PBEsol gives Fe3CoPtNi (space group P4mm) (-1% biaxial strain in the (001) plane) an ε_⊥ (normal to the (001) plane) of 1.458 %. PBEsol predicts that SnGe (space group C2/m) (+1.5% biaxial strain in the (001) plane) (remark: without LO-TO splitting) has a top zone-centre optical mode of 159 cm-1. PBEsol predicts that AlO3Sc (space group R32, #155) (at a pressure of 4 GPa) has an atomic volume of 9.9 A^3/atom. In experiments on AlO3Sc (Pnma) at ambient pressure, the volume is 9.30 Å³/atom (293 K, diffraction). RPBE gives Ge4NiPd3 (space group Pm, #6) (at a pressure of 10 GPa) a density of electronic states g(E) within roughly 0.2 eV on either side of the Fermi level of 0.284 states/eV per atom.